MACE-MPA-0 (machine-learned potential) gives A15 AuTa3 (-0.5% [001] uniaxial strain) an atomic volume of 17 Å³/atom. When unstrained AuTa3 (Pm-3n) is measured, the volume is 17.78 Å³/atom (diffraction). SCAN+rVV10 predicts that TiMoN (P4/mmm) has an atomic volume of 12 Å³/atom. r2SCAN gives Hg3S2Te (I-4m2) an atomic volume of 29 Å³/atom. PET-OMat-S (machine-learned potential) gives AlZnTa (P4/nmm) an atomic volume of 17 Å³/atom. PBEsol predicts that CuSn (R-3m) has an atomic volume of 18 Å³/atom. Experimentally, CuSn (P63/mmc) has a volume of 19.33 Å³/atom (diffraction). LDA gives K4SeTe (P4/mmm) an atomic volume of 38 Å³/atom. PET-OMat-S (machine-learned potential) gives AlAg (P4mm) an atomic volume of 17 Å³/atom. As measured, AlAg (R-3m) has a volume of 17.18 Å³/atom (diffraction). HSE06 predicts that Ti3WPd2 (Cmmm) has an atomic volume of 16 Å³/atom. HISS gives In2CaB2O7 (R32) (pressure: 2 GPa) an atomic volume of 15 Å³/atom. r2SCAN gives In5As3S2O (Pmm2) an atomic volume of 28 Å³/atom. PBEsol gives Al6CuTi (Cmmm) an atomic volume of 16 Å³/atom. SevenNet-0+D3(BJ) (machine-learned potential) gives BaHfP2O8 (P-3m1) an atomic volume of 15 Å³/atom.